formula, space group, case, measured, theory, remark, result
sulphur dioxide (SO₂), Aea2, pressurized to 1 GPa, -, GLLB-SC, -, harmonic average of the effective mass of holes over crystal directions 1.900 m₀
Fe₂TeSeS₂, Pm, pressurized to 12 GPa, -, HSE12s, doubtful, theoretical min. direct gap 0.510 eV
M-type LuTaO4, C2/c, -, LuTaO4 (P2/c): volume 11.92 Å³/atom (diffraction), hybrid DFT (HSE06), -, average volume per atom 12.0 Å³ per atom
La₃V₂O₇, I4/mmm, -, -, mBEEF, "not the ground state; doubtful: differences from other cells or methods may come from unequal k-meshes, smearings or other settings", largest atomic spin magnetic moment 2.095 μ_B
Rb₂Na₂Pb₄SbAs₃, Cm, +1% (001) biaxial strain, -, DFT (PBEsol), -, strain energy 0.849 meV per atom; average in-plane stress (tensile positive) 0.413 GPa
Ni₅CuP, P4/mmm, -, -, SevenNet-l3i5 (machine-learned potential), -, lowest ω_opt(Γ) (< 0 if imaginary) 126.0 cm⁻¹
MoFeIrGe, F-43m, -, -, PET-OMat-S (machine-learned potential), not the ground state, bulk modulus K 192 GPa
B2 HfRu, -, -, -, WC, -, "near-Fermi-level density of states (DOS, window half-width ≈ 0.2 eV) 0.235 states/eV per atom; average electron speed at the Fermi level 7.027 10⁵ m/s; Voigt–Reuss–Hill shear modulus 105.5 GPa; isotropic Young's modulus in the Voigt–Reuss–Hill (VRH) scheme 272.6 GPa; elastic tensor component C11 406.7 GPa; elastic tensor component C12 124.2 GPa"
YSc₂Hf₃N₆, C2/m, +1% (010) biaxial strain, -, DFT (r2SCAN), -, "near-Fermi-level density of states (DOS, window half-width ≈ 0.4 eV) 0.237 states/eV per atom; strain energy 3.628 meV per atom; average in-plane stress (tensile positive) 5.046 GPa"
Cu2HgSnS4, I-42m, -1.5% uniaxial strain along [100], "unstrained Cu2HgSnS4 (I-42m): band gap 0.9 eV (powder, diffuse reflectance)", hybrid DFT (HSE06), -, theoretical Eg 0.77 eV
MnFe2Co4Pt2, P3m1, +2% biaxial strain in the (0001) plane, -, hybrid DFT (HSE06), "doubtful: the cells may be in different spin or electronic states, so their differences needn't come from the stated change", "near-Fermi-level density of states (DOS, window half-width ≈ 0.2 eV) 0.294 states/eV per atom; spin polarization P close to the Fermi level -20.23 %; largest atomic spin magnetic moment 3.752 μ_B"
K₂FeFCl₄, P4/mmm, -, -, SevenNet-0 (machine-learned potential), not the ground state, lowest ω_opt(Γ) (< 0 if imaginary) 67.55 cm⁻¹